First-principles data

AlB2 (space group P6/mmm) / RPBE / a-axis lattice constant: 3.024 angstrom / c: 3.315 angstrom; vs observed: a = 3.009, c = 3.262 Å (AlB2 type)
wurtzite polymorph of Zn0.67Mg0.33O with S substituting for 2.08 of every 100 anions, σ = 0, single SQS configuration, Zn32Mg16O47S / r2SCAN (remark: not checked against measurements) / unit-cell parameter a: 3.259 angstrom / lattice parameter c: 5.193 angstrom
polar orthorhombic (Pca21) HfO2 with Mg on 3.12% of the cation sites and compensating vacancies on 1.56% of the O sites, (111) film at 0% biaxial strain, one quasi-random Hf31MgO63 cell / r2SCAN (remark: not checked against measurements) / unit-cell parameter a: 5.241 angstrom / lattice parameter b: 5.033 angstrom / lattice parameter c: 5.068 angstrom
B2 MgAu (space group Pm-3m) / PBEsol / a-axis lattice constant: 3.2582 angstrom; vs observed: a = 3.266 Å (CsCl type (B2))
calcium and hafnium co-doped AlN, hexagonal BN-like polymorph with planarity enforced, 4.17% and 4.17% of cation sites respectively, σ = 0, single SQS configuration, Al44Ca2Hf2N48 / LDA (remark: not checked against measurements) / unit-cell parameter a: 3.323 angstrom / lattice parameter c: 4.162 angstrom
In-substituted wurtzite AlN (16.7% cation-site substitution), (0001) film, +2% epitaxial strain, one Al40In8N48 SQS supercell / r2SCAN (remark: not checked against measurements) / unit-cell parameter a: 3.240 angstrom / lattice parameter c: 5.047 angstrom
wurtzite GaN with Mg on 8.33% of the cation sites and Hf on 8.33% of the cation sites, (0001) film at -2% biaxial strain, one quasi-random Ga40Mg4Hf4N48 cell / r2SCAN (remark: not checked against measurements) / unit-cell parameter a: 3.171 angstrom / lattice parameter c: 5.268 angstrom
zinc blende Al0.83Sc0.17N with La on 16.7% of the cation sites, stress-free, one quasi-random Al32Sc8La8N48 cell / r2SCAN (remark: not checked against measurements) / unit-cell parameter a: 4.645 angstrom
layered hexagonal (held flat) GaN with Sc on 16.7% of the cation sites, clamped to the wurtzite phase's (0001) plane at +2% biaxial strain, one quasi-random Ga40Sc8N48 cell / PBEsol (remark: not checked against measurements) / unit-cell parameter a: 3.303 angstrom / lattice parameter c: 4.775 angstrom
wurtzite Al0.75Sc0.25N with 4.17% Zn and 4.17% Hf on the cation sublattice, σ = 0, single SQS configuration, Al32Sc12Hf2Zn2N48 / r2SCAN+rVV10 (remark: not checked against measurements) / unit-cell parameter a: 3.248 angstrom / lattice parameter c: 5.013 angstrom
polar orthorhombic (Pca21) HfO2 with Y on 12.5% of the cation sites, Ti on 6.25% of the cation sites and compensating vacancies on 3.12% of the O sites, stress-free, one quasi-random Hf26Y4Ti2O62 cell / LDA (remark: not checked against measurements; the polar phase is strongly distorted) / unit-cell parameter a: 5.148 angstrom / lattice parameter b: 5.026 angstrom / lattice parameter c: 5.033 angstrom
Mg-doped layered hexagonal ZnO (66.7% of cation sites, layers held flat), epitaxially strained to the (0001) plane of the wurtzite phase at 0% biaxial strain, single Mg32Zn16O48 SQS / PBEsol (remark: not checked against measurements) / unit-cell parameter a: 3.267 angstrom / lattice parameter c: 4.530 angstrom
rock salt AlN with Ga on 8.33% of the cation sites, stress-free, one quasi-random Al44Ga4N48 cell / r2SCAN+rVV10 / unit-cell parameter a: 4.050 angstrom
wurtzite AlN with B on 8.33% of the cation sites and La on 8.33% of the cation sites, stress-free, one quasi-random Al40B4La4N48 cell / PBEsol (remark: not checked against measurements) / unit-cell parameter a: 3.171 angstrom / lattice parameter c: 4.983 angstrom
polar orthorhombic (Pca21) ZrO2 with Cr on 12.5% of the cation sites and compensating vacancies on 3.12% of the O sites, stress-free, one quasi-random Zr28Cr4O62 cell / r2SCAN (remark: not checked against measurements) / unit-cell parameter a: 5.252 angstrom / lattice parameter b: 5.042 angstrom / lattice parameter c: 5.090 angstrom
wurtzite AlN with 8.33% Mg and 8.33% Hf on the cation sublattice, (0001) film, +1% epitaxial strain, one Al40Mg4Hf4N48 SQS supercell / PBEsol (remark: not checked against measurements) / unit-cell parameter a: 3.212 angstrom / lattice parameter c: 4.961 angstrom
Mg-substituted wurtzite ZnO (16.7% cation-site substitution), σ = 0, single SQS configuration, Zn40Mg8O48 / r2SCAN (remark: not checked against measurements) / unit-cell parameter a: 3.241 angstrom / lattice parameter c: 5.194 angstrom
Gd-doped layered hexagonal GaN (16.7% of cation sites, layers held flat), epitaxially strained to the (0001) plane of the wurtzite phase at 0% biaxial strain, single Ga40Gd8N48 SQS / PBEsol (remark: not checked against measurements) / unit-cell parameter a: 3.293 angstrom / lattice parameter c: 5.195 angstrom
CaCu2Ge2 (space group I4/mmm) / RPBE / a-axis lattice constant: 4.2177 angstrom / c: 10.3539 angstrom; vs observed: a = 4.14, c = 10.23 Å
Y-doped layered hexagonal GaN (16.7% of cation sites, layers held flat), epitaxially strained to the (0001) plane of the wurtzite phase at +3% biaxial strain, single Ga40Y8N48 SQS / PBEsol (remark: not checked against measurements) / unit-cell parameter a: 3.386 angstrom / lattice parameter c: 4.816 angstrom
yttrium-doped zinc blende Al0.67Sc0.33N, 4.17 at.% on the cation sublattice, σ = 0, single SQS configuration, Al30Sc16Y2N48 / PBEsol (remark: not checked against measurements) / unit-cell parameter a: 4.567 angstrom
B-doped layered hexagonal GaN (4.17% of cation sites, layers held flat), σ = 0, single SQS configuration, Ga46B2N48 / r2SCAN+rVV10 (remark: not checked against measurements) / unit-cell parameter a: 3.252 angstrom / lattice parameter c: 4.842 angstrom
Mg2Rh (space group I4/mmm) / r2SCAN / a-axis lattice constant: 3.1839 angstrom / c: 9.9884 angstrom
Si-doped polar orthorhombic Hf0.5Zr0.5O2 (Pca2₁) with Si on 6.25% of cation sites, (111) film, -1% epitaxial strain, one Hf15Zr15Si2O64 SQS supercell / PBEsol (remark: not checked against measurements) / unit-cell parameter a: 5.270 angstrom / lattice parameter b: 4.983 angstrom / lattice parameter c: 5.012 angstrom